First-principles data

With r2SCAN, we obtain for ErThCo [P21/m] a volume of 25 Å³ per atom.
Calculations on TmTl₇ [Fm3̄m] with r2SCAN yield a volume of 28 Å³ per atom.
With r2SCAN+rVV10, we obtain for orthorhombic CaZrO3 [Pnma] a volume of 13 Å³ per atom. Experimentally, it has a volume of 12.87 Å³/atom (diffraction).
With r2SCAN, we obtain for Sr3TeO6 [P21/c] a volume of 15 Å³ per atom. Experiment gives Sr3TeO6 (P-1) a volume of 14.36 Å³/atom (296 K, diffraction).
With r2SCAN+rVV10, we obtain for ordered SnTe₀.₅S₀.₅ [P2₁/m] a volume of 29 Å³ per atom.
With HSEsol, we obtain for CsErZnTe₃ [Cmcm] a volume of 35 Å³ per atom. As measured, it has a volume of 35.01 Å³/atom (153 K, diffraction).
With r2SCAN+rVV10, we obtain for CuAl₂Se₄ [I4̄] a volume of 23 Å³ per atom.
With PBEsol, we obtain for Sc3MgRu2 [P4/mmm] a volume of 18 Å³ per atom.
Calculations on BaSrAuN [Cmcm] with r2SCAN yield a volume of 25 Å³ per atom.
With r2SCAN, we obtain for ScHf₆N [C2/c] a volume of 20 Å³ per atom.
Calculations on Na₃Cu₂FeO₆ [C2/m] with r2SCAN+U yield a volume of 11 Å³ per atom.
With r2SCAN, we obtain for Zr₂Be₂In [P4/mbm] a volume of 17 Å³ per atom.
Calculations on Sb₃Te₂S [P3̄m1] with r2SCAN+rVV10 yield a volume of 30 Å³ per atom.
With r2SCAN+rVV10, we obtain for NbIBr₂Cl [C2/m] a volume of 30 Å³ per atom.
With r2SCAN, we obtain for scheelite-type RbTcO₄ a volume of 19 Å³ per atom. In the lab, RbTcO4 (I41/a) shows a volume of 18.70 Å³/atom (diffraction).
Calculations on Pr₃Cu₄Si₄ [Immm] with r2SCAN yield a volume of 19 Å³ per atom.